HSE06 run on Al3GaN4 (P3m1, #156) finished: calculated band gap E_g = 4.51 eV [measured: Al0.75Ga0.25N (alloy, wurtzite, P63mc): band gap 5.25 eV (film, 300 K, deep-UV photoluminescence)]